Computed values

| compound | space group | system | theory | remark | result | observed |
|---|---|---|---|---|---|---|
| CaTiSiO5 | C2/c | - | r2SCANh | - | effective isotropic shear modulus μ 77.9 GPa; polycrystalline Young's modulus E 197 GPa; polycrystalline Poisson's ratio ν 0.265; single-crystal elastic constant C11 213 GPa; single-crystal elastic constant C12 82.5 GPa; single-crystal elastic constant C13 67.3 GPa | - |
| orthorhombic cesium lead tribromide | - | - | r2SCAN+D3 | - | E_f -1.49 eV per atom | - |
| Sb2O5 | C2/c | - | DFT-PBE | - | a 12.879 Å; cell length b 4.902 Å; length of lattice vector c 5.521 Å; ∠(a, c) 103.54 ° | a = 12.65, b = 4.78, c = 5.42 Å (powder, X-ray diffraction, on the paper's own axes) |
| KLuW2O8 | C2/c | - | r2SCANh | - | highest Γ phonon frequency (with NAC) 963 1/cm | - |
| KAg₂SbS₄ | I4̄2m, #121 | - | DFT-PBEsol | - | E_f -0.37 eV per atom | - |
| Rh2Si | Pnma | - | r2SCAN0 | - | volume per atom 12.8 Å^3/atom | - |
| BiVO₂(SeO₃)₂ | P2₁/c, #14 | - | DFT-PBE | it relaxed far from the starting structure | a 7.107 Å; cell length b 7.225 Å; length of lattice vector c 28.353 Å; ∠(a, c) 88.59 ° | - |
| B11 ZrAg | - | - | PBE+D3 | - | a 3.449 Å; length of lattice vector c 6.545 Å | a = 3.471, c = 6.603 Å (B11) |
| YFe₃ | R3̄m, #166 | - | r2SCAN0 | - | a 5.323 Å; length of lattice vector c 25.089 Å | a = 5.133, c = 24.6 Å (PuNi3 type) |
| Ba₂YInSe₅ | Cmc2₁, #36 | on the r2SCAN+rVV10 structure | B3LYP | - | theoretical minimum direct energy gap 2.34 eV | band gap 2.31 eV (powder, diffuse reflectance) |
| ruthenium metal | - | - | r2SCANh | - | volume per atom 13.3 Å^3/atom | volume 13.57 Å³/atom (diffraction) |
| cubic trivanadium silicide | - | - | rev-vdW-DF2 | - | bulk modulus 202 GPa | bulk modulus 171 GPa (300 K) |
| alpha-BFO | - | - | revTPSS | - | single-crystal elastic constant C33 148 GPa; single-crystal elastic constant C44 41.1 GPa; single-crystal elastic constant C66 46.4 GPa | C44 40 GPa (by acoustic pump-probe spectroscopy, on a single crystal) |
| Cs₂SnP₂Se₆ | P2₁/c, #14 | on the r2SCAN+rVV10 structure | r2SCAN with spin-orbit coupling | - | theoretical band-gap energy 2.21 eV | band gap 2.06 eV (monoclinic) |
| CsGdHgSe3 | Cmcm | on the r2SCAN+rVV10 structure | CAM-B3LYP | - | theoretical band-gap energy 4.86 eV | band gap 2.54 eV (orthorhombic, single crystal, (010) face) |
| ferrous bromide | P3̄m1, #164 | - | DFT (r2SCAN) | - | theoretical minimum direct energy gap 0.51 eV | - |